Calculated properties

- AcCaNaCl₆ (P3, No. 143): DFT-r2SCAN net magnetic moment 0.00 μB per atom
- NiY₂BaO₅ (Immm, No. 71): DFT-r2SCAN largest atomic moment 1.54 μB, magnetisation 0.00 T, lead of parallel spins over the best other order -87 meV per magnetic atom
- SnPd₃H (Pm3̄m, No. 221): r2SCAN+rVV10 net magnetic moment 0.00 μB per atom
- RbPbBr₃ (rubidium lead bromide) (R3̄, No. 148): r2SCAN+rVV10 net magnetic moment 0.00 μB per atom
- UAs₂ (uranium diarsenide) (P4/nmm, No. 129): DFT-r2SCAN largest atomic moment 1.91 μB, magnetisation 0.00 T, size of the spin polarisation at Fermi level 0.0 %, lead of parallel spins over the best other order -27 meV per magnetic atom [measured: ordered moment = 1.61 μB (for U)]
- (111)-oriented KH₄F₅ surface (P4/nbm, No. 125): r2SCAN+rVV10 surface energy 0.19 J/m²
- Hf₂ON₂ (Iba2, No. 45), hafnium-site scandium: DFT-r2SCAN defect's Huang-Rhys factor 8.2
- InPt₂La₂Ge₃ (Immm, No. 71): DFT-PBEsol net magnetic moment 0.00 μB per atom
- chalcopyrite ZnSiSb₂: DFT-r2SCAN volume 27.5 Å³ per atom
- Co2AlGe2 (P-3m1): BEEF-vdW formation energy -0.22 eV per atom
- (100)-oriented half-Heusler TiFeTe surface, spin-restricted: r2SCAN+rVV10 surface energy 2.21 J/m²
- TiLa₂CaO₆ (R3̄, No. 148): DFT-r2SCAN volume 13.6 Å³ per atom
- (102̄)-oriented SnCs₂O₂ surface (P2₁/c, No. 14): r2SCAN+rVV10 ionization potential 3.15 eV
- Ni₂BiNaO₆ (P312, No. 149): r2SCAN+U largest atomic moment 1.65 μB, magnetisation 0.00 T, lead of parallel spins over the best other order -1 meV per magnetic atom
- (001)-oriented Pb₂Pd₂Cs surface (I4/mmm, No. 139), another cut of the same face: DFT-r2SCAN surface energy 0.36 J/m²
- B2 ScMg (Pm-3m), (110) surface: DFT-r2SCAN surface energy 1.18 J/m²
- Si: silicon with 2 Cu and 1 H added, and 1 Si removed, in charge state +1, structure 1900c3: DFT-r2SCAN energy from the start -1.61 eV
- In₄As₃Sb deformed to −1.2% strain: DFT-PBEsol energy above the binaries 17.6 meV per atom
- ZnCu₄Rh (Cmmm, No. 65): DFT-PBE density 9.24 g/cm³, energy above competing phases 26 meV/atom, cohesive energy 3.59 eV/atom, states at Fermi level 0.40 per eV per atom
- Sr₃PO₄N (P6₃mc, No. 186): r2SCAN+U ΔSCF, scaled to measurement estimated energy of Eu²⁺'s lowest 4f-5d absorption 2.49 eV
- GaP:Zn ([Zn] = 1×10¹⁷ cm⁻³, ε = +0.19%): effective-mass theory with HSE06 parameters and dopant level, in ionisation statistics freeze-out temperature 180 K
- STF-type SiGeO₄ (325 K, 8 bar), pure-component Cl₂: our DFT code (rVV10) heat of adsorption 37.6 kJ/mol, barrier through the crystal 2.44 RT, log10 of the Henry constant in mmol/(g bar) 2.19
- MgSeO4 (I41/a): DFT-r2SCAN density 4.34 g/cm³, cohesive energy 4.07 eV/atom
- γ-copper(I) iodide (F4̄3m, No. 216): DFT-r2SCAN volume 27.3 Å³ per atom [measured: volume = 29.08 Å³/atom (diffraction)]
- gamma′-AlCu₃: DFT-r2SCAN formation energy -0.20 eV per atom [measured: AlCu3 (phase not stated): formation enthalpy = -16.8 kcal/mol (298 K)]
- RbTlO2 (P63/mmc): r2SCAN+rVV10 formation energy -1.20 eV per atom
- WSe2 with 40% WS2, doped with 10^19.5 cm⁻³ Nb, grown at 700 °C with anion share 0.8: VASP (PBEsol) (remark: in holes, at the solubility limit) log10 of the doping limit per cm³ 20.83
- Al₂CdPoTe₃ (P3m1, No. 156): HSE06+D3 computed least direct gap 0.56 eV, density 5.86 g/cm³, energy above competing phases 113 meV/atom
- BaY2Si3O10 (P21/m): DD-r2SCANH with spin-orbit coupling computed band gap 8.45 eV
- SrBr₂ (strontium bromide) (Pnma, No. 62): r2SCAN+rVV10 density 4.02 g/cm³, energy above competing phases 12 meV/atom, cohesive energy 4.05 eV/atom [measured: SrBr2 (P4/n): cohesive energy = 3.83 eV per atom (heats of formation); SrBr2 (tetragonal, P4/n): density = 4.216 g/cm³ (298 K)]
- AcAgSi (I41md): DFT-r2SCAN volume 25.7 Å³ per atom
- cubic Laves phase lanthanum dialuminide: DFT-r2SCAN density 4.76 g/cm³, energy above competing phases -65 meV/atom, cohesive energy 4.25 eV/atom, states at Fermi level 0.62 per eV per atom [measured: density = 4.74 g/cm³ (X-ray density)]